r2SCAN+rVV10 gives InSiAsO6 (P312, #149) a computed least direct gap of 3.68 eV.
r²SCAN gives CsMg2(BF4)5 (C2/m, #12) a computed least direct gap of 8.47 eV.
HSE06 gives ZnGe2P2 (I41/amd, #141) a computed least direct gap of 0.20 eV.
Measurements on MoO3 (orthorhombic alpha-MoO3, Pnma) find a smallest direct gap of 3.2 eV (nanostructure, diffuse reflectance spectroscopy). HSE06 gives MoO3 (P212121, #19) a computed least direct gap of 4.06 eV.
r2SCANh gives Ag32O16N15HS8 (P1, #1) a computed least direct gap of 1.75 eV and a density of 6.39 g/cm³.
HSE06 gives Al8SnO14 (C2/m, #12) a computed least direct gap of 4.64 eV.
In the lab, SiN (phase not stated) shows a density of 3.17 g/cm³ (silicocyanogen, (Si2N2)x). HSE06 gives SiN (P-3m1) a computed least direct gap of 4.10 eV, a density of 2.45 g/cm³ and an energy above competing phases of 306 meV/atom.
HSE06 predicts that RbNaLi6Si8O20 (C2/m, #12) has a computed least direct gap of 6.11 eV.
HSE06 gives Y4Bi2O11 (C2, #5) a computed least direct gap of 2.26 eV and a computed band gap with spin-orbit coupling of 2.30 eV.
HSE06 gives Ag2GeO3 (Cmc21, #36) a computed least direct gap of 1.55 eV.
r2SCAN+rVV10 predicts that AgCuCdGeSe4 (I-4, #82) has a computed least direct gap of 0.13 eV.
In the lab, Sr3SiO (Pnma) shows a band gap of 0.84 eV (powder, diffuse reflectance). HSE06 gives cubic antiperovskite Sr3SiO (Pm-3m, #221) a computed least direct gap of 0.25 eV.
HSE06 gives Li2CdGeO4 (Pc) a computed least direct gap of 4.19 eV.
HSE06 gives NaInMo2O8 (I-4, #82) a computed least direct gap of 3.42 eV and a computed band gap with spin-orbit coupling of 3.35 eV.
When Cs2Cd3Te4 (Ibam) is measured, the band gap is 2.45 eV (direct). HSE06 predicts that Cs2Cd3Te4 (Ibam, #72) has a computed least direct gap of 2.49 eV.
r2SCAN+rVV10 gives RbHfReN4 (R-3m, #166) a computed least direct gap of 2.53 eV.